{"compound": "monoclinic WVGe2Si2", "space_group": "No. 12", "method": "GGA-PBEsol", "theoretical energy gap [eV]": 0.00}
{"compound": "tetragonal Ga2NAs", "space_group": "No. 115", "method": "HSE", "theoretical energy gap [eV]": 0.57}
{"compound": "monoclinic TaBiBa2O6", "space_group": "No. 12", "system": "(100) biaxial strain, ε = +1%", "expt.": "TaBiBa2O6 (R-3): band gap = 3.2 eV (film, 40 nm, optical absorption)", "method": "HSE", "theoretical energy gap [eV]": 3.53}
{"compound": "trigonal In3Pd2", "space_group": "No. 164", "system": "-1.2% [0001] uniaxial strain", "method": "HSE", "theoretical energy gap [eV]": 0.00}
{"compound": "α-V2Zn2O7", "system": "(001) biaxial strain, ε = +2%", "method": "r²SCAN0", "theoretical energy gap [eV]": 5.15}
{"compound": "AlB2-type MnB2", "expt.": "band gap = 0 eV (a metal, no gap)", "method": "rev-vdW-DF2", "theoretical energy gap [eV]": 0.00}
{"compound": "tetragonal InAgAuCu", "space_group": "No. 131", "system": "keeping the PdAuAgIn lattice", "method": "HSE", "theoretical energy gap [eV]": 0.00}
{"compound": "HgCd5S2Te4", "space_group": "P3m1", "method": "GGA-PBEsol", "theoretical energy gap [eV]": 0.00}
{"compound": "HfSi5C6", "space_group": "R3", "system": "+1.5% biaxial strain in the (0001) plane", "method": "WC", "theoretical energy gap [eV]": 1.21}
{"compound": "Cs2PuBr3Cl3", "space_group": "P1", "method": "HSE06+SOC", "theoretical energy gap [eV]": 2.44}
{"compound": "trigonal GeSi7", "space_group": "No. 156", "system": "(10-10) biaxial strain, ε = -1.5%", "method": "GFN1-xTB (tight binding)", "theoretical energy gap [eV]": 0.20}
{"compound": "Sb6S3Se2Te4", "space_group": "Cm", "system": "at 4.5 GPa", "method": "rVV10", "theoretical energy gap [eV]": 0.00}
{"compound": "SrMgCuSi2", "space_group": "I-4m2", "method": "SG4", "theoretical energy gap [eV]": 0.00}
{"compound": "orthorhombic SnGeSi6", "space_group": "No. 25", "method": "HSE", "theoretical energy gap [eV]": 0.77}
{"compound": "tetragonal InSc3N4", "space_group": "No. 139", "system": "-1% [001] uniaxial strain", "method": "r²SCAN0", "theoretical energy gap [eV]": 2.61}
{"compound": "Y2Zr2Ir4AlGa", "space_group": "C222", "method": "mBEEF", "theoretical energy gap [eV]": 0.00}
{"compound": "Ca2AgGa", "space_group": "P4/mmm", "method": "optB88-vdW", "theoretical energy gap [eV]": 0.00}
{"compound": "trigonal Zn2NaRbSb2", "space_group": "No. 164", "system": "keeping the RbNaZn2As2 lattice", "method": "PBE0", "theoretical energy gap [eV]": 1.59}
{"compound": "tetragonal ScLiS2", "space_group": "No. 141", "method": "B1WC", "theoretical energy gap [eV]": 2.25}
{"compound": "Mg2GaBiO6", "space_group": "R3", "method": "HSE", "theoretical energy gap [eV]": 2.89}
{"compound": "Cu2AgAl3O6", "space_group": "C2/m", "method": "MS-PBEl", "theoretical energy gap [eV]": 1.83}
{"compound": "K6B2Sb3As", "space_group": "P1", "method": "HSE", "theoretical energy gap [eV]": 1.71}
{"compound": "orthorhombic W2GeP", "space_group": "No. 35", "method": "optB88-vdW", "theoretical energy gap [eV]": 0.00}
{"compound": "orthorhombic Ta2O5", "space_group": "No. 65", "system": "(100) biaxial strain, ε = +3.6%", "expt.": "unstrained Ta2O5 (phase not stated): band gap = 4.0 eV", "method": "MVS", "theoretical energy gap [eV]": 2.81}